Computed values

1. GeC2Si5 (I-4): HSE06 volume 14.6 Å³ per atom
2. C15 Laves phase V2Ta: r²SCAN+SOC volume 14.9 Å³ per atom; vs expt.: volume = 15.29 Å³/atom (diffraction)
3. zinc silicon nitride (R-3m, #166), under uniaxial strain of -0.5% in the [11-20] direction: PBEsol volume 8.5 Å³ per atom
4. beta-Ga2O3 (C2/m), -1.5% biaxial strain in the (010) plane: GFN1-xTB (tight binding) volume 11.0 Å³ per atom; vs expt.: unstrained Ga2O3 (C2/m): volume = 10.44 Å³/atom (273 K, diffraction)
5. Na2MoO2S2 (C2/c): HSE06 (remark: doubtful: it relaxed to a cell whose proportions differ from the given one's by over 8%) volume 21.8 Å³ per atom
6. Cd2ZnTe3 (Cmc2_1, #36): PBEsol volume 31.9 Å³ per atom
7. Cu2Al3Mo (P4/mmm, #123): EAM (force field) (remark: doubtful: it relaxed to a cell whose proportions differ from the given one's by over 8%) volume 15.6 Å³ per atom
8. CsH2As (C2): PBEsol volume 22.1 Å³ per atom
9. A15 PtMo3 (Pm-3n, #223): LDA volume 15.0 Å³ per atom; vs expt.: volume = 15.50 Å³/atom (diffraction)
10. Zn2Ag2LaMg (P-3m1, #164): HSE06 volume 21.4 Å³ per atom
11. NiCo3V2 (Cmmm, #65), under 2.5 GPa pressure: HSE06 volume 10.7 Å³ per atom
12. carbon (Fd-3m, #227), under uniaxial strain of -0.5% in the [110] direction: PET-OMat-S (machine-learned potential) volume 5.7 Å³ per atom; vs expt.: unstrained C (Fd-3m): volume = 5.67 Å³/atom (323 K, diffraction)
13. scandium tantalate (I4_1md, #109): HSE06 volume 11.9 Å³ per atom
14. Al2Ag2Se2TeS (P1, #1): PBEsol volume 24.4 Å³ per atom
15. PdRuZr4 (P4/mmm, #123): r2SCAN volume 19.5 Å³ per atom
16. B3N2P (I-4m2, #119), under 12 GPa pressure: r2SCAN volume 7.4 Å³ per atom
17. MoWS3Se (P3m1, #156): r²SCAN+D3(BJ) volume 18.5 Å³ per atom
18. TaLi7O6 (R3, #146), under uniaxial strain of +2.4% in the [0001] direction: WC volume 9.5 Å³ per atom
19. wurtzite beryllium selenide (P6_3mc, #186): rev-vdW-DF2 volume 17.2 Å³ per atom
20. Zn2MgSTeSe (C2, #5): PBEsol volume 24.2 Å³ per atom
21. InGa3Sb4 (Pmm2): PET-OMat-S (machine-learned potential) volume 31.6 Å³ per atom
22. SC16 gallium arsenide, +1.5% biaxial strain parallel to (111): PBEsol volume 21.2 Å³ per atom; vs expt.: unstrained GaAs (F-43m): volume = 22.59 Å³/atom (diffraction)
23. ZrCu2STe2 (C2/m, #12): PBEsol volume 22.5 Å³ per atom
24. D03 YMg3 (Fm-3m, #225): PBEsol volume 23.9 Å³ per atom
25. Cs3RbAu2Sb2 (Pm): PBEsol+D3(BJ) (remark: doubtful: it relaxed to a cell whose proportions differ from the given one's by over 8%) volume 35.1 Å³ per atom
26. BaS2 (I4/mcm): LDA volume 25.9 Å³ per atom; vs expt.: BaS2 (C2/c): volume = 29.04 Å³/atom (diffraction)
27. Tl3TeI (C2/m, #12): rVV10 volume 38.9 Å³ per atom
28. CoPdGe4 (R-3m), -3% biaxial strain in the (0001) plane: PET-OMat-S (machine-learned potential) volume 16.4 Å³ per atom
29. LiAu3Y4 (P4/mmm, #123): HSE12s volume 23.9 Å³ per atom
30. AgLiB2Se4 (I-4, #82): r2SCAN volume 18.5 Å³ per atom
31. ScIr2Ga2 (I4/mmm): vdW-DF volume 18.2 Å³ per atom
32. SmKTe2 (R-3m, #166): r2SCAN volume 37.9 Å³ per atom